Calculated properties

| Crystal | Symmetry | System | Method | Remark | Result | lab value |
|---|---|---|---|---|---|---|
| InAlNSb | P3m1 | (11-20) surface, 5.9 Å film | GGA-PBE | - | average nearest-neighbor distance 2.115 Å; slab thickness between the outermost nuclei 5.010 Å; smallest interatomic separation 1.804 Å | - |
| Ta$_3$Fe | Fm$\bar{3}$m, no. 225 | - | PBE+rVV10L | - | density of states within about 0.4 eV of the Fermi energy 0.802 states/eV per atom | - |
| Mn3Ir | - | (0001) film, about 8 Å thick | LDA | - | cell parameter a 5.070 Å; average nearest-neighbor distance 2.332 Å; thickness d from the bottommost to the topmost atom 5.931 Å | - |
| ordered GaAs$_{0.5}$P$_{0.5}$ | P3m1, no. 156 | neutral P antisite on the As site (site 1 of 3), relative to the pure elements, supercell of 36 atoms | GGA-PBEsol | - | E$_{form}$ -0.21 eV | - |
| ZrVP | Pnma, no. 62 | (001) slab, 7.8 Å thin film | GGA-PBEsol | - | average nearest-neighbor distance 2.476 Å; slab thickness between the outermost nuclei 6.379 Å; smallest interatomic separation 2.392 Å | - |
| CdI2-type SnSe$_2$ | - | 2D sheet, 5 layers thick | r²SCAN | - | ionization potential (IP) 6.13 eV | - |
| IrPtSi2 | Pmn21 | Ru substituting for Ir, 12.5% Ru | r²SCAN | doubtful: the average over energy may be far from the value at the Fermi level itself, and can even change the other way | density of states within about 0.4 eV of the Fermi energy 0.149 states/eV per atom | - |
| Ga$_2$LuAlO$_6$ | R3, no. 146 | - | MACE-MPA-0 (machine-learned potential) | - | arithmetic mean of the Voigt and Reuss shear moduli 77.62 GPa; Hill Young's modulus E$_H$ 204.2 GPa; maximum zone-centre vibrational frequency of the computational cell 647.7 1/cm; ΔE$_{mix}$ vs. R3c GaAlO$_3$ and R3c GaLuO$_3$ 30.83 meV/atom; Voigt-Reuss-Hill Poisson ratio ν$_{VRH}$ 0.315; longitudinal sound velocity v$_l$ (polycrystalline) 6.456 km s⁻¹ | - |
| YPb3 | Pm-3m | (111) surface, 17.0 Å film | LDA | - | computed energy gap 0.00 eV | bulk YPb3 (L1_2, Pm-3m): band gap 0 eV (a metal, no gap) |
| NbMoB$_4$ | P6/mmm, no. 191 | neutral missing Mo atom, periodic cell with 24 atoms | LDA | - | density of states within about 0.4 eV of the Fermi energy 0.325 states/eV per atom | - |
| L12 Ni$_3$Fe | - | - | LDA | - | net spin moment 1.16 μB per atom | saturation moment per atom 1.183 μB (magnetic induction) |
| InGaAl2O6 | R3 | Sn substituting for In, 1 in 4 | MACE-MPA-0 (machine-learned potential) | - | ΔE$_{sub}$ 0.60 eV | - |
| KScBr$_4$ | Cmmm, no. 65 | (010) slab, 15.9 Å thin film | HSE06 | - | computed E$_g$ (direct) 3.617 eV | - |
| cubic Cs$_2$ZrI$_6$ | - | (111) slab, 13.3 Å thin film | SCAN | doubtful: it includes the strain energy of another functional's geometry | surface formation energy 0.07 J/m^2 | - |
| ordered W$_{0.5}$Mo$_{0.5}$Si$_2$ | - | (100) slab, ~8 Å thick ({001} of the parent tetragonal lattice) | GGA-PBE | - | work function Φ 4.48 eV | - |
| Hf2TiSe6 | C2/m | sheet, 1 layer | r²SCAN | - | computed E$_g$ (direct) 0.240 eV | - |
| TaP | P$\bar{6}$m2, no. 187 | (11$\bar{2}$0) slab, 8.2 Å thin film | GGA-PBEsol | - | work function Φ 4.25 eV | - |
| HfZrGe$_2$O$_8$ | I$\bar{4}$, no. 82 | substitutional Bi impurity at the Ge site (site 2 of 2), substitution level 1/4 | r²SCAN | - | computed largest spacing between adjacent energy levels near the Fermi level 2.365 eV; computed gap between the highest occupied and lowest unoccupied levels 0.176 eV | - |
| tetragonal BaO$_2$ | I4/mmm, no. 139 | (110) slab, 16.0 Å thin film | GGA-PBEsol | - | surface formation energy 0.44 J/m^2 | - |
| NiPd | - | (110) slab, ≈8-Å-thick layer, film plane {100} in the underlying cubic frame, outermost Ni exchanged for Co | r²SCAN | - | net spin moment 0.93 μB per atom | - |
| CuZr$_2$ | I4/mmm, no. 139 | (001) slab, 5.5 Å thin film | LDA | - | work function Φ 4.06 eV | - |
| MoP$_2$ | C2/m, no. 12 | (100) slab, 14.9 Å thin film | LDA | - | computed energy gap 0.00 eV | bulk MoP2 (orthorhombic Cmc21): band gap 0 eV (metallic, no gap) |
| ordered Mg$_{0.5}$Cd$_{0.5}$Se | P3m1, no. 156 | - | AM05 | - | computed E$_g$ (direct) 1.424 eV | - |
| ordered Hg$_{0.5}$Zn$_{0.5}$Se | R3m, no. 160 | substitutional Al impurity at the Hg site, -1% equibiaxial strain in (0001) ∥ cubic {111}, replacing 1 in every 7 | GGA-PBEsol | - | computed gap between the highest occupied and lowest unoccupied levels 0.000 eV | - |